Simulation summary

[r2SCAN0] Tl2S in R3: length of lattice vector a = 12.258 Å, lattice parameter c = 19.295 Å [measured: a = 12.2, c = 18.17 Å (distorted anti-CdI2 type, synthetic)]
[DFT-PBE] β-Pt3Nb: length of lattice vector a = 4.929 Å, unit-cell edge length b = 5.604 Å, lattice parameter c = 9.395 Å, unit cell parameter beta = 100.68 ° [measured: b = 5.537 Å (on the paper's own axes)]
[optB88-vdW] L12-ordered PtFe3: length of lattice vector a = 3.731 Å [measured: a = 3.73 Å (L1_2, ordered, below 850 C)]
[r2SCAN0] TaCl4 in C2/m, #12: length of lattice vector a = 12.265 Å, unit-cell edge length b = 6.758 Å, lattice parameter c = 8.423 Å, unit cell parameter beta = 131.33 ° [measured: a = 11.898, b = 6.775, c = 8.145 Å (diffraction cell quoted from ICSD 402406, on the paper's own axes)]
[DFT-r2SCAN] zinc-blende BSb: length of lattice vector a = 5.250 Å
[OFR2] D022 Pd3Ta: length of lattice vector a = 3.880 Å, lattice parameter c = 7.959 Å [measured: a = 3.89 Å (TiAl3 type (DO22))]
[PBE0] B2 AlCo in Pm-3m, #221: length of lattice vector a = 2.873 Å [measured: a = 2.85 Å (CsCl type)]
[rev-vdW-DF2] ErAu2 in I4/mmm: length of lattice vector a = 3.682 Å, lattice parameter c = 8.945 Å [measured: a = 3.665, c = 8.932 Å (CaC2 type)]
[PBE+D3] cubic perovskite CaCsCl3: length of lattice vector a = 5.393 Å [measured: a = 5.396 Å (perovskite)]
[HSE06+D3] Ti2AlC MAX phase in P63/mmc: length of lattice vector a = 3.000 Å, lattice parameter c = 13.439 Å [measured: a = 3.04, c = 13.6 Å (powder, XRD)]
[BEEF-vdW] La2O6S in C2/c, #15: length of lattice vector a = 14.526 Å, unit-cell edge length b = 4.340 Å, lattice parameter c = 8.496 Å, unit cell parameter beta = 107.19 ° [measured: a = 14.349, b = 4.285, c = 8.386 Å (powder, neutron and X-ray diffraction, on the paper's own axes)]
[r2SCANh] perovskite CuKF3 in I4/mcm, #140: length of lattice vector a = 5.831 Å, lattice parameter c = 7.803 Å [measured: a = 5.863, c = 7.847 Å (diffraction)]
[PBE+D3] Cs2Cd3Te4 in Ibam: length of lattice vector a = 6.728 Å, unit-cell edge length b = 13.107 Å, lattice parameter c = 15.419 Å [measured: a = 6.667, b = 13.01, c = 15.39 Å (diffraction, on the paper's own axes)]
[PBE+D3] Sc5Ge3 in P6_3/mcm, #193: length of lattice vector a = 7.875 Å, lattice parameter c = 5.802 Å [measured: a = 7.94, c = 5.88 Å (hexagonal)]
[optB88-vdW] CdGdCsSe3 in Cmcm, #63: length of lattice vector a = 4.312 Å, unit-cell edge length b = 15.841 Å, lattice parameter c = 11.209 Å [measured: a = 4.278, b = 15.832, c = 11.155 Å (153 K, diffraction, on the paper's own axes)]
[AM05] Nb3KO8 in Cmcm, #63: length of lattice vector a = 3.793 Å, unit-cell edge length b = 21.502 Å, lattice parameter c = 8.983 Å [measured: a = 3.799, b = 21.16, c = 8.903 Å (diffraction, on the paper's own axes)]
[MS2] NaBaP3O9 in P212121: length of lattice vector a = 5.776 Å, unit-cell edge length b = 11.087 Å, lattice parameter c = 12.317 Å [measured: a = 5.785, b = 11.055, c = 12.278 Å (diffraction, on the paper's own axes)]
[BLYP] α-MnAs in P63/mmc: length of lattice vector a = 3.785 Å, lattice parameter c = 5.625 Å [measured: a = 3.71, c = 5.69 Å (NiAs type)]
[r2SCAN0] KDP-type NH6AsO4: length of lattice vector a = 7.533 Å, lattice parameter c = 7.821 Å [measured: a = 7.694, c = 7.718 Å (tetragonal, paraelectric)]
[revPBE] Cr2ZnO4 in Fd-3m, #227: length of lattice vector a = 8.445 Å [measured: a = 8.33 Å (295 K, powder X-ray diffraction)]
[rVV10] NdTe2 in P4/nmm: length of lattice vector a = 4.581 Å, lattice parameter c = 9.202 Å [measured: a = 4.413, c = 9.026 Å (diffraction)]
[BLYP] BiPS4 in Ibca, #73: length of lattice vector a = 11.828 Å, unit-cell edge length b = 11.102 Å, lattice parameter c = 21.158 Å [measured: a = 10.601, b = 11.112, c = 19.661 Å (diffraction, on the paper's own axes)]
[DFT (LDA)] CsCl-type AuSc: length of lattice vector a = 3.320 Å [measured: a = 3.369 Å (experimental lattice constant quoted from earlier work)]
[vdW-DF3-opt2] MnB4 in P21/c: length of lattice vector a = 5.423 Å, unit-cell edge length b = 5.342 Å, lattice parameter c = 5.456 Å, unit cell parameter beta = 114.88 ° [measured: a = 5.896, b = 5.367, c = 5.503 Å (monoclinic, P2_1/c setting, powder XRD, on the paper's own axes)]
[vdW-DF-cx] fluorite CeO2: length of lattice vector a = 5.419 Å [measured: a = 5.42 Å (fluorite, high-surface-area catalyst powder aged at 600 C)]
[DFT-PBEsol] chalcopyrite AlCuS2 in I-42d, #122: length of lattice vector a = 5.254 Å, lattice parameter c = 10.462 Å [measured: a = 5.32, c = 10.43 Å (chalcopyrite, 298 K)]
[DFT-PBE] antifluorite Na2Te: length of lattice vector a = 7.333 Å [measured: a = 7.329 Å (antifluorite)]
[vdW-DF2] YCo3B2 in P6/mmm: length of lattice vector a = 5.096 Å, lattice parameter c = 3.074 Å [measured: a = 5.033 Å (298 K)]
[r2SCAN+rVV10] AlB2-type UB2: length of lattice vector a = 3.078 Å, lattice parameter c = 4.044 Å [measured: a = 3.136, c = 3.988 Å (AlB2 type)]
[vdW-DF3-opt2] MnHoO3 in P6_3cm, #185: length of lattice vector a = 6.060 Å, lattice parameter c = 11.451 Å [measured: a = 6.135, c = 11.418 Å (hexagonal, 298 K, synchrotron powder XRD)]
[vdW-DF2] alpha-MgH2 in P42/mnm: length of lattice vector a = 4.544 Å, lattice parameter c = 3.003 Å [measured: a = 4.503, c = 3.012 Å (α, rutile type)]
[HSE06+D3] TbB4 in P4/mbm, #127: length of lattice vector a = 7.024 Å, lattice parameter c = 3.976 Å [measured: a = 7.119, c = 4.029 Å (tetragonal)]